First-principles data

formula  symmetry  case  method  remark  result  experiment
TiTe  Cmcm  -  GGA-PBEsol  -  volume 20.4 Å³/atom  TiTe (P63/mmc): volume = 20.34 Å³/atom (diffraction)
SrAgTeCl  P4/nmm  -  GGA-PBEsol  -  second-order elastic constant C$_{13}$ 29.92 GPa; second-order elastic constant C$_{33}$ 49.71 GPa; second-order elastic constant C$_{44}$ 1.89 GPa; ν$_{VRH}$ 0.408  -
C$_4$H$_5$ClN$_2$O$_4$  P2$_1$/c  -  HSE06+D3  -  theoretical lowest direct bandgap 4.733 eV  -
ScZrTaO$_6$  P$\bar{3}$1c  -  GGA-PBEsol  -  bulk modulus B 176 GPa  -
Y$_3$TiO$_6$  R3  -  r2SCAN+D3(BJ)-ATM  -  volume 13.3 Å³/atom  -
Sn2PtS3Se3  P3m1  -1.6% biaxial strain in the (0001) plane  rev-vdW-DF2  doubtful: the gap is so narrow that the bands may be crossed or inverted  theoretical band-gap energy 0.11 eV  -
Al5P2AsSb2  Imm2  at 6 GPa  GGA-PBEsol  -  volume 22.5 Å³/atom  -
TiV$_3$Si$_2$C$_6$  P3m1  in the unit cell of TiMo$_3$Si$_2$C$_6$  GGA-PBEsol  doubtful: the average over energy may be far from the value at the Fermi level itself, and can even change the other way  density of states N(E) averaged over approximately E$_F$ ± 0.4 eV 0.479 states/eV per atom  -
Ga$_4$Al$_2$N$_3$AsP$_2$  R3  +0.8% biaxial strain parallel to (0001)  BLYP  -  theoretical band-gap energy 0.00 eV  -
NbCo$_2$  P6$_3$/mmc  uniaxial strain ∥ [0001]: -1.5%  GGA-PBEsol  -  volume 12.2 Å³/atom  unstrained NbCo2 (Fd-3m): volume = 12.95 Å³/atom (diffraction)
Ge$_6$SnSSe$_6$  R3m  -  HSE  -  theoretical lowest direct bandgap 0.735 eV  -
Zr2Co2Li  Immm  -  PET-OMat-S (machine-learned potential)  -  isotropic shear modulus μ (Hill approximation) 18.17 GPa; E$_{Hill}$ 51.60 GPa; ν$_{VRH}$ 0.420; longitudinal acoustic velocity (polycrystalline average) 4.506 km/s; transverse sound velocity v$_t$ of the polycrystalline aggregate 1.673 km/s; θ$_D$ from the mean sound velocity 225.7 K  -
C$_5$H$_3$I$_2$N  Fmm2  P = 2 GPa  PBEsol+D3(BJ)  -  conduction-band effective mass 0.70 m_0  -
LiLaTe2  R-3m  -  sX-LDA  -  conduction-band effective mass 0.34 m_0  -
Mn3N2  I4/mmm  +2% biaxial strain in the (001) plane  GGA-PBEsol  not the ground state  density of states N(E) averaged over approximately E$_F$ ± 0.2 eV 0.705 states/eV per atom; spin polarisation near the Fermi level -35.78 %; highest spin moment of any atom 2.692 μ_B; MAE per atom (> 0 for easy axis) -0.208 meV/atom; magnetocrystalline anisotropy constant K (K > 0 for an easy axis) -3.502 MJ/m³; orbital contribution to the magnetic moment of the most magnetic element -0.001 μ_B  unstrained Mn3N2 (I4/mmm): ordered moment = 3.4 μB (for Mn, 11 K, neutron powder diffraction)
La2PbI2  R-3m  +1% biaxial strain in the (001) plane  rev-vdW-DF2  -  directionally averaged hole effective mass (harmonic mean) 0.611 m_0; median optical transition energy 1.249 eV; strain energy 1.249 meV/atom; mean in-plane normal stress in the tension-positive convention 0.508 GPa  -